crystal & space group & system & theory & remark & result & experimental value \\
\hline
B6P2AsSb3 & P3m1 & - & mTASK & - & electron band mass 0.38 m_0 & - \\
Al$_{2}$SnTe & I-42d & - & hybrid DFT (HSE06) & - & volume per atom 30 A^3/atom & - \\
AgRhO2 & P63/mmc & on the lattice of AuRhO2 & M05-2X & - & calculated VBM–CBM gap 5.7 eV & unstrained AgRhO2 (R-3m): band gap 1.7 eV (powder, diffuse reflectance) \\
CaGe$_{4}$O$_{9}$ & C2 & (010) plane strained biaxially by -0.5% & DFT (LDA) & - & calculated minimum direct band gap 3.544 eV & - \\
TiSi$_{4}$C$_{5}$ & I-4 & - & hybrid DFT (HSE06) & without LO-TO splitting & highest optical phonon frequency at Γ 835 cm⁻¹ & - \\
Hg$_{4}$ZnS$_{4}$Te & Imm2 & - & PET-MAD-S 1.6 (machine-learned potential) & - & bulk elastic modulus 54 GPa & - \\
Al$_{6}$SbAsTe$_{4}$ & C2/m & - & hybrid DFT (HSE06) & - & volume per atom 23 A^3/atom & - \\
NiTa$_{2}$O$_{6}$ (nickel tantalate) & C2/m & - & DFT (PBEsol) & - & average Ta-site bond length (4 nearest neighbors) 1.901 Å & - \\
Cu$_{2}$HgZrSe$_{2}$Te$_{2}$ & Fmm2 & - & DFT (LDA) & - & volume per atom 26 A^3/atom & - \\
TiGaSi & Cmcm & under 12 GPa & DFT (PBEsol) & - & frequency of the lowest Γ-point optical mode (negative values denote imaginary frequencies) 130.5 cm⁻¹ & - \\
TiSnPtS$_{6}$ & R3 & (0001) plane strained biaxially by +1.2% & DFT (LDA) & - & volume per atom 20 A^3/atom & - \\
MgHfPtZn & F-43m & (001) plane strained biaxially by +0.75% & HSE12s & without LO-TO splitting & highest optical phonon frequency at Γ 273 cm⁻¹ & - \\
Ru$_{2}$Cu$_{2}$Zn$_{3}$Cd & Fmmm & - & vdW-DF3-opt1 & - & density of electronic states g(E) within roughly 0.2 eV on either side of the Fermi level 0.426 states/eV per atom & - \\
Sc$_{2}$ZnGeO$_{6}$ & R3 & under +3.6% shear between [11-20] and [1-100] & DFT (r2SCAN) & without LO-TO splitting & highest optical phonon frequency at Γ 672 cm⁻¹ & - \\
MgTe (magnesium telluride) & P4$_{2}$/mnm & - & hybrid DFT (HSE06) & - & calculated minimum direct band gap 3.278 eV & MgTe (F-43m): band gap 3.5 eV (quoted in the Experimental column of Table 1) \\
CsKF2 & R-3m & on the lattice of RbKF2 & DFT (PBEsol) & without LO-TO splitting & highest optical phonon frequency at Γ 270 cm⁻¹ & - \\